With HSE, we obtain for Rb₂Na₄(O₂)₃ (P6̄m2, no. 187) a calculated bandgap of 3.24 eV.

Calculations on Pr₂Co₁₃B₄ (P6̄m2, no. 187) with GGA-PBE yield a B0 of 186 GPa.

With r2SCAN+rVV10, we obtain for NiVO₃ (P1̄, no. 2) an atomic volume of 9.6 Å³/atom.

With r²SCAN, we obtain for BaPt₂As₂ (I4/mmm, no. 139) a density of 10.70 g cm⁻³, an energy relative to the most stable decomposition products of 54 meV atom⁻¹, an energy of cohesion of 4.69 eV atom⁻¹ and an electronic density of states at the Fermi level N(EF) of 0.40 per eV per atom.

Calculations on half-Heusler FeTiTe with r²SCAN yield a shear modulus of 83 GPa and an E of 212 GPa.

Calculations on CsSrBi (Pnma, no. 62) with r2SCAN with spin-orbit coupling yield a spin splitting at the top of the valence band with the r2SCAN meta-GGA of 0.000 meV, a Rashba parameter at the VBM (r2SCAN) of 0.00 eV Å, a conduction-band-edge spin splitting calculated with r²SCAN of 0.000 meV, a CBM Rashba splitting parameter calculated with r²SCAN of 0.00 eV Å and a ΔE_valley (VBM, r2SCAN) of 0.000 meV.

Calculations on Sc3GeB (Cmmm) with r²SCAN yield a density of 4.11 g cm⁻³, an energy relative to the most stable decomposition products of 223 meV atom⁻¹ and an energy of cohesion of 4.97 eV atom⁻¹.

With r2SCAN+U+rVV10, we obtain for K₃Fe₂Cl₉ (C2, no. 5) a maximum local moment m_max of 3.97 Bohr magnetons, a net magnetization of 0.00 T and an energy by which FM order is favored over the best competing order of -56 meV per magnetic atom.

With r2SCAN+rVV10, we obtain for C3S2Cl4 (Cmcm) an atomic volume of 22.1 Å³/atom.

Calculations on Mn₃Co₁₁Si₂ (Pm3̄m, no. 221) with r²SCAN yield an atomic volume of 11.3 Å³/atom.

Calculations on Cs₂MgVCl₆ (P3̄m1, no. 164) with r2SCAN+rVV10 yield a formation enthalpy of -2.21 eV atom⁻¹.

With r²SCAN, we obtain for B1 AlN an atomic volume of 8.2 Å³/atom. Measurements on AlN (P63mc) find a volume of 10.43 Å³/atom (diffraction).

Calculations on NaGe₂N₃ (Imm2, no. 44) with r²SCAN yield a formation enthalpy of -0.27 eV atom⁻¹.

Calculations on CaZn(CO₃)₂ (R32, no. 155) with HSE yield a calculated bandgap of 5.92 eV.

With r²SCAN, we obtain for CsRbO (P2₁/m, no. 11) a magnetic moment of 0.00 μ_B/atom.

With r2SCAN+U+rVV10, we obtain for V₂F₇ (Pna2₁, no. 33) a formation enthalpy of -3.05 eV atom⁻¹.